Zr2Fe3Ge (space group P63/mmc), -1.2% biaxial strain in the (0001) plane | CHGNet 0.3.0 (machine-learned potential) | average volume per atom: 14.8 Å³ per atom
Ru (space group Fm-3m) | PBE | average volume per atom: 13.9 Å³ per atom [experiment: Ru (P63/mmc): volume 13.57 Å³/atom (diffraction)]
BN (space group P6₃/mmc), -1% equibiaxial strain in (0001) | rVV10 | average volume per atom: 9.0 Å³ per atom [experiment: unstrained BN (P63/mmc): volume 9.04 Å³/atom (diffraction)]
Tl2Sn2H5Br (space group P4/mmm), at 1 GPa | MACE-MPA-0 (machine-learned potential) | average volume per atom: 20.4 Å³ per atom